DFT results

formula & symmetry & case & functional & remark & result & expt. \\
\hline
Cu2GaBS4 & I-4 & - & HSE06 & - & formation energy from the elements -0.58 eV/atom & - \\
LaScO2 & R-3m & - & SevenNet-l3i5 (machine-learned potential) & without LO-TO splitting & highest Γ-point phonon frequency 562 cm⁻¹ & - \\
Sr2La2NaLiS2Se4 & Amm2 & - & r2SCAN & - & static k value 16.3 & - \\
ordered In0.4Al0.6Sb & Imm2 & - & PET-MAD-S 1.6 (machine-learned potential) & - & lowest zone-centre optic mode frequency (negative when imaginary) 38.63 cm⁻¹; mean κ_lat (T = 300 K) 12.30 W m-1 K-1; directionally averaged lattice thermal conductivity at 300 K without isotope scattering 12.38 W m-1 K-1 & - \\
Sc3InBi2O4 & Amm2 & - & HSE06 & - & average volume per atom 17.8 Å³/atom & - \\
fcc Au & - & - & vdW-DF2 & - & density of states N(E) averaged over approximately EF ± 0.4 eV 0.302 states/eV per atom; ħω_p (directional average) 8.416 eV; direction-averaged ρλ 9.474 10⁻¹⁶ Ω m² & plasma energy = 9.03 eV (Drude fit by eye to infrared optical constants) \\
Sc2ZrN3 & Immm & -1.5% uniaxial strain along [010] & SevenNet-l3i5 (machine-learned potential) & - & average volume per atom 11.7 Å³/atom & - \\
Zn4TaNbN6 & Cm & - & AM05 & - & formation energy from the elements -0.64 eV/atom & - \\